First-principles data

chromium germanide Cr₅Ge₃ (I4/mcm); rev-vdW-DF2; m_spin(Cr): 0.71 Bohr magnetons
L12 trinickel silicide; GGA-PBE; heat of formation: -0.46 eV atom⁻¹; vs experiment: formation enthalpy = -149 kJ/mol (298 K)
CsCdInTe3 (C2/c); HSEsol; calculated energy band gap: 2.07 eV; vs experiment: band gap = 1.78 eV (monoclinic)
YbCl₂ (ytterbium dichloride) (Pbca); rVV10; V/N: 24.9 Å³/atom; vs experiment: volume = 25.61 Å³/atom (diffraction)